{"formula": "reaction Al(C2H5)2(dmap)* → Al(C2H5)(dmap)* + C2H5* on Al-terminated θ-CuAl2(001)", "case": "dmap: 1-dimethylamino-2-propoxide", "xc": "harmonic transition-state theory on r2SCAN+rVV10//rev-vdW-DF2", "remark": "the same calculation in rev-vdW-DF2 missed its lab check on barriers; the barrier may be far too high, as the path may not begin at the reactant's lowest pose", "log10 of the forward rate constant in s⁻¹ (200 °C)": 1.5, "log10 of the forward rate constant in s⁻¹ (300 °C)": 3.5, "log10 of the forward rate constant in s⁻¹ (400 °C)": 5.0, "log10 of the backward rate constant in s⁻¹ (300 °C, per site at unit coverages)": 2.3, "log10 of the reaction probability per collision from the gas (300 °C)": 0.0}
{"formula": "amorphous Al2SiO5 network", "case": "one He atom", "xc": "r2SCAN+rVV10", "remark": "not checked against measurements; a learned potential made the glass; in some cells counted from a lower form of the glass", "barrier to diffusion (highest point of the easiest path through the glass, relative to the lowest site, median over 5 cells) [eV]": 0.88, "barrier to diffusion with zero-point energy (highest point of the easiest path through the glass, relative to the lowest site, median over 5 cells) [eV]": 0.93}
{"formula": "hexagonal ScOs2", "sg": "P6_3/mmc", "xc": "r²SCAN", "remark": "not checked against measurements", "electron-phonon coupling constant λ": 0.962, "transport electron-phonon coupling constant λ_tr (along a)": 0.933, "transport electron-phonon coupling constant λ_tr (along c)": 0.964, "logarithmic average phonon energy ω_log [meV]": 13.3, "measured": "electron–phonon coupling constant 0.64 (hexagonal Laves C14, MgZn2-type, by McMillan's formula, heat capacity with McMillan inversion)"}
{"formula": "α-quartz SiO2", "case": "carbon–tin complex (C_{O}–Sn_{Si}), charge +1, spin 1/2, about C1 symmetry, nucleus: O with 1 C at 1.36 Å and 1 Si at 1.68 Å, 1.36 Å from the atom with the most spin", "xc": "HSE", "remark": "this charge is never the stable one", "net p spin on the atom (in its PAW sphere) [electrons]": 0.071}
{"formula": "yttrium-doped wurtzite AlN (16.7% of cation sites)", "case": "(0001) thin film, in-plane biaxial strain +3%, one Al40Y8N48 quasirandom supercell, homogeneous ferroelectric switching along the path through the planar h-BN-like configuration", "xc": "r²SCAN", "remark": "not checked against measurements", "switching barrier [meV per formula unit]": 229.2, "energy of the reversed state relative to the start, with the dopants left in place [meV per formula unit]": 2.0}
{"formula": "third transition state in the aqueous cleavage of the Si-O bond of Si(OH)3-OC2H5 (a cluster model of deposited SiO2) by HF2⁻", "case": "3 further explicit waters, etchant at 1 mol/L, associative path; at this point: Si-O breaks", "xc": "ωB97M-V/SMD//B3LYP-D4", "Si-O Wiberg bond order (bond to the leaving group)": 0.21, "intrinsic atomic orbital charge on the central Si [e]": 1.94, "intrinsic atomic orbital charge on the leaving O [e]": -0.59}
{"formula": "monoclinic InGaZnO4", "sg": "P2/m", "case": "antisite zinc on the gallium sublattice (Zn_{Ga}), Ga and Zn ordered in rows, charge 0, spin 1/2, about Cs symmetry, nucleus: Zn with 4 O at 1.94 to 1.98 Å, part of the defect, 2.52 Å from the atom with the most spin", "xc": "DD-PBE0 on HSE06 geometries", "quadrupole coupling eQVzz/h of ⁶⁷Zn [MHz]": 6.61, "net spin on the atom (in its Voronoi cell) [electrons]": 0.009}
{"formula": "native oxide of tungsten, modeled as amorphous WO3 with 4.1 OH per nm²", "case": "reaction [C4H9S]* + MoCl5 → Cl* + [C4H9S]MoCl4 at a full inhibitor layer of butanethiol (bound by BuSH + OH* → C4H9S* + H2O; 4.1 per nm²), 1.46 nm² periodic slab model", "xc": "rev-vdW-DF2//r2SCAN+rVV10", "remark": "not checked against measurements; a lower path may exist; an unconfirmed saddle; one patch of a glass that a learned potential made", "transition-state energy (relative to the separated reactants) [eV]": 0.45, "activation barrier (from the adsorbed state) [eV]": 1.00}
{"formula": "Co", "sg": "Fm-3m", "case": "free-standing 0.2 nm thick (111) film, 1 atomic layer, 300 K, current along [1-21]", "xc": "GGA-PBEsol", "remark": "not checked against measurements", "ballistic conductance per width [G₀/nm]": 7.99, "ballistic conductance per cross-sectional area [×10¹⁵ S/m²]": 3.10, "ratio to the bulk's ballistic conductance per area": 1.85, "ratio to the bulk's conductivity (at the same constant relaxation time)": 2.20, "share of the ballistic conductance in the majority spin channel [%]": 20}
{"formula": "Si substituting for Hf paired with an O vacancy at the 180° domain wall on (010) in polar orthorhombic (Pca2₁) Hf0.5Zr0.5O2", "case": "with the tetragonal pattern reversed and the polar layers in register, which is locally Pbca, cations ordered in planes that alternate along c, charge 0, defect at (0, 0, 0) and (0.25, -0.25, -0.25) of the non-polar parent's cell, 3-fold O site, one defect per 53 Å² of wall", "xc": "r2SCAN+rVV10", "shortest bond of Si (at its best place at the wall) [Å]": 1.67, "Bader charge of Si (at its best place at the wall) [e]": 3.30, "shortest bond of Si (in its preferred domain) [Å]": 1.67, "Bader charge of Si (in its preferred domain) [e]": 3.30}
{"formula": "a free-standing (011) film of 8 cation layers cut from polar orthorhombic (Pca21) ZrO2", "case": "polar axis c, 1×2 cell, with 1 × (OH⁻ added on the positive face and H⁺ added on the negative face) per 76 Å² cell", "xc": "PBEsol on r2SCAN+rVV10 geometries", "remark": "not checked against measurements; sensitive to the arrangement of H", "vacuum level at the polarization's positive face minus that at its negative face [eV]": -0.09}
{"formula": "amorphous SiBCN network in which 8% of the atoms are hydrogen (simulation cell Si28B24N54C8H10)", "case": "one Kr atom, at the bottleneck of one simulation cell, in a ring of 3 Si, 4 B, 1 C and 6 N atoms, centered 1.44 Å from the nearest atom of the unperturbed glass, shortest contact Kr–H 2.46 Å", "xc": "r2SCAN+rVV10", "remark": "not checked against measurements; the glass is a bond-switching model; bonds of the glass change", "barrier to permeation (highest point of the easiest path through the glass, relative to the free gas) [eV]": 3.37, "barrier to diffusion (highest point of the easiest path through the glass, relative to the lowest site) [eV]": 3.81, "zero-point correction to the barrier to permeation [eV]": 0.02}
{"formula": "wurtzite ZnO with Li on 4.17% of the cation sites and B on 4.17% of the cation sites", "case": "stress-free, one quasi-random Zn44Li2B2O48 cell", "xc": "r2SCAN+rVV10", "volume per cation site [Å³]": 22.62, "c/a ratio": 1.613, "mean internal parameter u": 0.3790}
{"formula": "amorphous In-Ga-Zn oxide (In:Ga:Zn = 5:1:6)", "case": "O atom (bonded to 1 In and 3 Zn; 3.04 Å from the defect) at an O vacancy (charge 0; the missing O was bonded to 1 In and 3 Zn; nearest metals In at 1.5 Å, Zn at 1.8 Å, Zn at 1.9 Å, Zn at 2.6 Å and Zn at 3.0 Å)", "xc": "r²SCAN", "remark": "such values missed their lab check; a learned potential made the glass", "quadrupole coupling C_Q of ¹⁷O [MHz]": -3.55, "field-gradient asymmetry η": 0.34}
{"formula": "single NH3 molecule on suspended graphene with one H-terminated nanopore (ten atoms of two adjacent rings missing, one H on each of 8 rim atoms)", "xc": "HSE06-D3(BJ) on r2SCAN+rVV10 geometries", "remark": "r2SCAN+rVV10 missed its lab check on the few such cases measured", "adsorption energy (in its physisorption well, negative if bound) [eV]": -0.340}
{"formula": "orthorhombic TiSi2", "sg": "Fddd", "case": "titanium-site lithium (Li_{Ti}), chemical potentials bounded by the elemental phases or spontaneous vacancy formation, competing compounds not considered", "xc": "RPBE on r2SCAN geometries", "remark": "not checked against measurements", "solution energy (Ti-rich, Li from bulk Li) [eV]": 2.58, "solution energy (Si-rich, Li from bulk Li) [eV]": 1.03}
{"formula": "the gas-phase reaction RuCpEt(CO)2 + NH3 → RuCp(NH2)(CO)2 + C2H6", "xc": "ωB97M(2)//PBE0-D3(BJ)", "remark": "not checked against measurements; the barrier from the reactants' complex may be much higher", "activation enthalpy at 298 K (one step, from separated reactants) [kJ/mol]": 254.9}
{"formula": "hexagonal La2O3", "case": "antimony interstitial migration, path: the lowest for long-range travel within one plane, charge -1", "xc": "GGA-PBEsol", "remark": "not checked against measurements", "migration barrier [eV]": 0.20, "migration volume (positive if pressure raises the barrier) [Å³]": 8.3, "slope of the migration barrier with tensile biaxial strain in the (001) plane [meV/%]": 19, "slope of the migration barrier with tensile strain under uniaxial stress along [100] (minimum over orientations) [meV/%]": -8, "slope of the migration barrier with tensile strain under uniaxial stress along [100] (maximum over orientations) [meV/%]": 15}
{"formula": "reaction in which the OH⁻ anion in water splits the Si–N bond of Si(OH)-NH at one vertex of a Si4(NH)6 cage mimicking silicon nitride (all other vertices bearing H)", "case": "microsolvated by 3 extra waters, 1 mol/L etchant, associative route", "xc": "PBE0-D3(BJ)/SMD//B3LYP-D4", "remark": "this method missed its lab check", "Gibbs energy of the reactant complex relative to the separated reactants (25 °C) [kJ/mol]": -13.9, "Gibbs energy of the first transition state relative to the separated reactants (Si-O forms and H transfer, 25 °C) [kJ/mol]": 49.6, "Gibbs energy of the intermediate relative to the separated reactants (adduct, 25 °C) [kJ/mol]": 22.2, "Gibbs energy of the second transition state relative to the separated reactants (Si-N breaks and 2 H transfers, 25 °C) [kJ/mol]": 30.8, "Gibbs energy of the product complex relative to the separated reactants (25 °C) [kJ/mol]": -97.5}
{"formula": "Ge-I", "case": "substitutional lead impurity (Pb_{Ge}), neutral, defect concentration 1 × 10²⁰ cm⁻³", "xc": "r2SCAN + T-matrix and Boltzmann transport", "remark": "this method missed its lab check", "lattice thermal conductivity at 300 K (free paths limited by boundaries to 20 nm) [W/(m K)]": 6.84, "lattice thermal conductivity at 300 K (free paths limited by boundaries to 100 nm) [W/(m K)]": 12.9, "lattice thermal conductivity at 300 K (free paths limited by boundaries to 1000 nm) [W/(m K)]": 20.6}
{"formula": "pristine CoSi2(111) terminated by a complete Si–Co–Si triple layer", "case": "surface Si atom (bonded to H, 3 Co and 2 Si; level with the adsorbate-free surface's top heavy atom) beside reacted H2 (split into 2 × H (on Co and Si)), areal coverage of 0.91 per square nanometer", "xc": "PBEsol ΔSCF on r2SCAN+rVV10 geometries", "remark": "its lab check passed, but had no case like this; other products may be lower", "core-level Si 2p3/2 binding energy (from the Fermi level, calibrated to one measured line) [eV]": 99.12, "core-level Si 2p3/2 binding-energy shift (relative to the substrate's own line) [eV]": -0.45}
{"formula": "H-Si(100) surface (2×1, 1 H on each dimer atom)", "case": "etch step (*O)(*Si)(*SiH)SiF + HF(g) + H2O(g) → (*O)(*SiH)SiF2 + *SiH + H2O(g) (HF breaking the Si-Si back bond, with H2O as the proton's relay; O inserted in one of its back bonds), lateral cell size: 1.18 nm²", "xc": "RPBE//r2SCAN+rVV10", "remark": "not checked against measurements", "co-adsorption energy of both molecules before reaction (negative if bound) [eV]": -0.16, "reaction energy (from the separated reactants to the separated products) [eV]": -1.02, "reaction energy (from the separated reactants to the adsorbed products, before desorption) [eV]": -0.95, "desorption energy of the gaseous product [eV]": -0.06}
{"formula": "bare Ru(0001)", "case": "Cl atom (bonded to 3 Ru of the surface; one of 2 alike) of the adsorbed product of the step SiH2Cl* → SiH2* + Cl* (earlier: SiH2Cl2 dissociates at its bond to Cl), coverage 0.99 per nm²", "xc": "PBEsol ΔSCF on r2SCAN+rVV10 geometries", "remark": "not checked against measurements; two H had left the Si atom beforehand, which the equation doesn't show; the product may have lower forms", "core-level Cl 2p3/2 binding-energy shift (relative to Cl bonded to Si in gaseous SiH2Cl2, after adding the adsorbate-free surface's work function) [eV]": -2.41}
{"formula": "AlN(10-10), with one NH2 on each top Al and one H on each top N", "case": "reaction N-H* + SiMe3(NMe2) → N-SiMe3* + HNMe2 (first ligand exchange), 0.93 nm² cell", "xc": "transition-state theory on rev-vdW-DF2//r2SCAN+rVV10", "remark": "r2SCAN+rVV10 missed its lab check on barriers", "log10 of the rate constant of crossing the barrier in s⁻¹ (from the adsorbed state, 100 °C)": -10.5, "log10 of the rate constant of crossing the barrier in s⁻¹ (from the adsorbed state, 200 °C)": -5.6, "log10 of the rate constant of crossing the barrier in s⁻¹ (from the adsorbed state, 300 °C)": -2.4, "log10 of the rate constant of crossing the barrier in s⁻¹ (from the adsorbed state, 400 °C)": -0.1}
{"formula": "beta-Si3N4", "sg": "P63/m", "case": "Al on Si's site next to C on N's site, charge +1, spin 1/2, on the N site with 3 Si at a mean 1.73 Å, about C1 symmetry, nucleus: Si with 4 N at 1.70 to 1.90 Å, 2.72 Å from the atom with the most spin", "xc": "r2SCAN on HSE06 geometries", "net spin on the atom (in its Voronoi cell) [electrons]": 0.009}
{"formula": "single F-for-O substitution in an amorphous oxide with cation composition In:Ga:Zn = 1:1:4", "case": "EF at the CBM, chemical potentials referenced to ½F2 and ½O2", "xc": "HISS", "remark": "a learned potential made the glass; not checked against measurements", "standard deviation over sites of the formation energy (charge +1) [eV]": 0.31}
{"formula": "missing oxygen atom in amorphous In-Zn oxide with an In-to-Zn atomic ratio of 1:5", "case": "mean over sites, Fermi level at the conduction band minimum, against ½O2", "xc": "HISS", "remark": "a learned potential made the glass; not checked against measurements; some of its traps are shallow in r2SCAN, and may ionise in a larger cell", "formation energy (charge 0) [eV]": 3.95}
{"formula": "amorphous indium-gallium oxide (3:1 In:Ga)", "case": "O atom (neighbours Ga at 1.81 Å (which has 4 O), In at 2.04 Å (5 O), In at 2.22 Å (6 O); 2.91 Å from the defect) at an O vacancy holding one H (charge -1; as H on metal; the missing O was bonded to 1 In and 2 Ga; nearest metals Ga at 1.8 Å, In at 2.0 Å, Ga at 2.7 Å, Ga at 3.0 Å and Ga at 3.5 Å)", "xc": "LAK on r2SCAN geometries", "remark": "such values missed their lab check; a learned potential made the glass; it may ionize in a larger cell; metals trap two of the electrons, and in HSE06 such forms are almost never as stable as charge +1", "quadrupole coupling C_Q of ¹⁷O [MHz]": 4.85, "field-gradient asymmetry η": 0.16}
{"formula": "neutral H atom interacting with a neutral Ru atom in vacuum", "case": "collision: head-on, energy: CM frame, electronic state: lowest found", "xc": "scalar-relativistic ωB97M-V", "remark": "not checked against measurements", "distance of closest approach (at 1 eV) [Å]": 1.106, "distance of closest approach (at 3 eV) [Å]": 1.034, "distance of closest approach (at 10 eV) [Å]": 0.889, "distance of closest approach (at 30 eV) [Å]": 0.712, "distance of closest approach (at 100 eV) [Å]": 0.512, "distance of closest approach (at 300 eV) [Å]": 0.3422}
{"formula": "ceria (CeO2)", "sg": "Fm-3m", "case": "Sc on Ce's site, with the pure elements as reservoirs", "xc": "HSE", "remark": "a hybrid suits this metal reservoir poorly; not checked against measurements", "formation energy with Fermi level in mid gap [eV]": 3.05, "most stable charge with Fermi level in mid gap [e]": -1, "formation energy with Fermi level at valence band top (charge +2) [eV]": 0.72, "formation energy with Fermi level at valence band top (charge +1) [eV]": 1.79, "formation energy with Fermi level at valence band top (charge -1) [eV]": 4.86}
{"formula": "polar orthorhombic (Pca21) HfO2", "case": "(001) film at -3% biaxial strain, uniform polarization reversal with oxygen crossing the cation planes, through Pbcm", "xc": "RPA@r2SCAN on r2SCAN+rVV10 geometries", "remark": "not checked against measurements", "switching barrier [meV per formula unit]": 174.9}
{"formula": "an adlayer of NH2 on Si-terminated NbSi2(10-12)", "case": "1.53 nm² cell", "xc": "optB88-vdW//rev-vdW-DF2", "remark": "not checked against measurements; the surface itself rearranges; may be far too high, as forms that rebuild the surface were set aside", "mean formation energy per adsorbate (15.6 per nm², against NH3(g) and H2(g)) [eV]": -0.23}